Fe2Pd4CuPt (Cmmm, no. 65)
functional: DFT-r2SCAN
volume: 14.1 Å³ per atom

YWN3 (R3c, no. 161), uniaxially strained by -3% along [11-20]
functional: DFT-PBEsol
lowest optical phonon at the zone centre (negative if imaginary): 101.0 cm⁻¹
mean electronic relative permittivity: 13.09
long-wavelength refractive index (mean over directions): 3.618

Ba2TiSnS6 (Fm-3m, no. 225)
functional: DFT-HSE06
bulk modulus: 75 GPa

Ti2AlSn (I-4m2)
functional: DFT (LDA)
volume: 16.8 Å³ per atom

tetragonal zirconia, uniaxially strained by +1% along [100]
functional: DFT-r2SCAN
remark: without LO-TO splitting
highest zone-center phonon: 647 cm⁻¹
experimental value: unstrained ZrO2 (tetragonal, P42/nmc): highest zone-centre phonon 648 cm⁻¹ (powder, Raman spectroscopy)

Rb2AuH5 (I4mm, no. 107), (001) biaxial strain, ε = +2.4%
functional: PET-MAD-S 1.6+D3(BJ) (machine-learned potential)
volume: 19.0 Å³ per atom

Lu2TeS (R-3m)
functional: DFT-PBEsol
density of states within about 0.2 eV of the Fermi level: 0.349 states/eV per atom
mean Fermi velocity: 3.954 10⁵ m/s
shear modulus (Hill average): 38.07 GPa
Young's modulus (Hill average): 99.70 GPa
elastic constant C11: 133.3 GPa
elastic constant C12: 59.41 GPa

InAlBP3 (Cm, no. 8), in the InAlBAs3 lattice
functional: DFT-PBEsol
theoretical smallest direct gap: 0.765 eV

KTlS2 (I4/mcm, no. 140)
functional: MS-B86bl
formation energy: -0.59 eV per atom

Cu3SbS4 (P-43m)
functional: WC
formation energy: -0.23 eV per atom
experimental value: Cu3SbS4 (I-42m): formation enthalpy -248 kJ/mol (powder, 298 K, EMF)

TiNbMoCu (F-43m, no. 216), (001) biaxial strain, ε = +1%
functional: DFT-HSE06
density of states within about 0.2 eV of the Fermi level: 0.762 states/eV per atom
mean Fermi velocity: 4.118 10⁵ m/s
energy relative to the unstrained cell: 1.643 meV/atom
mean in-plane stress, positive in tension: 1.917 GPa

Au2SnSb (R-3m, no. 166)
functional: DFT-PBEsol
volume: 22.5 Å³ per atom

LaLuCu2O2S2 (P4mm)
functional: MACE-MPA-0+D3(BJ) (machine-learned potential)
lowest optical phonon at the zone centre (negative if imaginary): 46.72 cm⁻¹

TaSnSe2 (P-6m2, no. 187)
functional: rev-vdW-DF2
volume: 24.1 Å³ per atom

A-type yttrium oxide, (0001) biaxial strain, ε = +0.8%
functional: DFT-r2SCAN
energy relative to the unstrained cell: 1.584 meV/atom
mean in-plane stress, positive in tension: 2.319 GPa

Al3W2Mo (P2/m, no. 10)
functional: DFT-HSE06
density of states within about 0.2 eV of the Fermi level: 0.447 states/eV per atom

SrCa2Bi2 (P-3m1)
functional: DFT-r2SCAN
theoretical band gap: 1.49 eV

CdSbO2F (P2_1/m, no. 11), (100) biaxial strain, ε = -0.5%
functional: RS-DDH
theoretical smallest direct gap: 4.009 eV

Hf2SnSSe5 (Cm)
functional: vdW-DF2
remark: without LO-TO splitting
highest zone-center phonon: 290 cm⁻¹

Y2SiGeO7 (P2_1/m, no. 11)
functional: r2SCAN+D3(BJ)-ATM
volume: 13.1 Å³ per atom

Hf2Zr2O (P-3m1, no. 164)
functional: DFT-PBEsol
remark: without LO-TO splitting
highest zone-center phonon: 435 cm⁻¹

GaTeCl (P21/m)
functional: DFT (LDA)
volume: 26.9 Å³ per atom
experimental value: GaTeCl (Pnnm): volume 28.80 Å³/atom (diffraction)

ordered Mg3Ga0.5Al0.5 (P4/mmm, no. 123)
functional: DFT-PBEsol
bulk modulus: 45 GPa

Al2AsBi (R3m, no. 160)
functional: DFT-r2SCAN
formation energy: -0.24 eV per atom

ordered Ga0.5Al0.5Se (Pnma, no. 62)
functional: PET-OMat-S (machine-learned potential)
lowest optical phonon at the zone centre (negative if imaginary): 24.76 cm⁻¹
mean lattice thermal conductivity at 300 K: 1.234 W/(m K)
mean lattice thermal conductivity at 300 K with a single isotope of each element: 1.242 W/(m K)

HfZr2NbN4 (Pmmm, no. 47)
functional: DFT-PBEsol
density of states within about 0.2 eV of the Fermi level: 0.324 states/eV per atom
shear modulus (Hill average): 166.3 GPa
Young's modulus (Hill average): 417.6 GPa
Poisson's ratio (Hill average): 0.256
longitudinal speed of sound in a polycrystal: 7.378 km/s
transverse speed of sound in a polycrystal: 4.227 km/s

Ga3P2As (P3m1, no. 156), (0001) biaxial strain, ε = +1.5%
functional: DFT-HSE06
theoretical smallest direct gap: 1.952 eV

ordered SrAl1.5Ga0.5S2Se2 (Pm, no. 6)
functional: PET-OMat-S (machine-learned potential)
volume: 26.0 Å³ per atom

Lu2Mg (P63/mmc)
functional: SG4
volume: 26.5 Å³ per atom

BeAg2I4 (I-42m)
functional: DFT-r2SCAN
lattice constant a: 6.520 Å
lattice constant c: 11.68 Å
density: 4.899 g/cm³
mean distance to the nearest neighbour: 2.547 Å
mean distance from I to its nearest neighbour: 2.430 Å

VNbMo4 (P-3m1, no. 164)
functional: HSEsol
remark: doubtful
density of states within about 0.2 eV of the Fermi level: 0.444 states/eV per atom

ZrIrCu (Cmcm), at 20 GPa
functional: DFT-r2SCAN
volume: 15.0 Å³ per atom